CaNb2O6 (P4/mmm) was studied in DFT (PBEsol), where its volume per atom equals 13.3 Å³/atom. Experimentally, CaNb2O6 (Pbcn) has a volume of 12.41 Å³/atom (diffraction).

trinickel silicide (Pm-3m, No. 221) (+3.6% shear strain between [110] and [001]) was studied in DFT (PBEsol), where its N(E) within ~0.2 eV of EF equals 0.552 states/eV per atom, its mean Fermi velocity ⟨vF⟩ equals 1.511 10⁵ m/s, its total energy per atom referenced to zero strain equals 6.232 meV/atom and its shear stress component equals 5.328 GPa.

Within GLLB-SC, LiNbO3-type ZnSnO3 (R3c) (+1.5% biaxial strain in the (11-20) plane) is found to have a harmonic average of the effective mass of holes over crystal directions of 2.184 mₑ.

Within PET-MAD-S 1.6 (machine-learned potential), Na₂FeC₅N₆H₄O₃ (Pnnm, No. 58) (-2% biaxial strain in the (001) plane) is found to have a total energy per atom referenced to zero strain of 1.219 meV/atom and an average in-plane stress (tensile positive) of -0.749 GPa.